First-principles data

crystal, symmetry, functional, bulk modulus [GPa], experiment
rhombohedral BiAlO3, -, r2SCAN+rVV10, 144, -
Cd1 In10 Se6 Sn1 Te12, P1, r2SCAN+rVV10, 24, -
La3 Ni3 Pt1 Sc1, Pmm2, r²SCAN, 63, -
C2 Ge1 Ta1 Y2, P63/mmc, r²SCAN, 141, -
NiGaSi, R-3m, r²SCAN, 148, -
C1 Mo1 V1, Pna21, r²SCAN, 286, -
Cu4 I4 Ir1 Ni1 Pt4 Te11, C2/m, r2SCAN+rVV10, 38, -
Be2 Mn1 O10 Si2 Y2, P21/c, r2SCAN+U, 156, -
AgPtO2, Pmmm, r²SCAN, 127, -
BaSr4Zn2TiN6, P4/nmm, r²SCAN, 83, -
niobium triselenide (NbSe3), P21/m, r2SCAN+rVV10, 45, -
Ni3Ga2GeSi3, Cmce, r²SCAN, 145, -
SmTiO2N, Pmn21, r²SCAN, 196, -
calcium tungstate (CaWO4), Pbcn, r²SCAN, 99, "CaWO4 (tetragonal, I41/a): bulk modulus 77.28 GPa (295 K, Hill average of measured adiabatic single-crystal elastic constants)"
tin disulfide (SnS2), I-42d, r2SCAN+rVV10, 19, "SnS2 (berndtite, P-3m1): bulk modulus 29 GPa (single crystal, isothermal, linear P-V fit to 5 GPa, static compression)"
B20 Ge3 Si5, P1, r²SCAN, 158, -
C6 Hf5 O2 W2, R-3m, r²SCAN, 143, -
B1 Hf3 In2 Ti3, P-62m, PBEsol, 119, -
Ba2 Mo1 O5, Pnma, r²SCAN, 85, -
MgCr2N3, P-3m1, r²SCAN, 235, -
Al6 Lu4 Mg1 O16, C2/m, r²SCAN, 145, -
La2Zr2O7, Fd-3m, r2SCAN+rVV10, 173, "bulk modulus 168 GPa (powder, synchrotron XRD in a diamond anvil cell)"
β-manganese dioxide, P42/mnm, r2SCAN+rVV10, 260, "bulk modulus 260 GPa (pyrolusite, isothermal)"
Cs1 Li1 Ni6 O12 Sb2, C2/m, r2SCAN+U, 76, -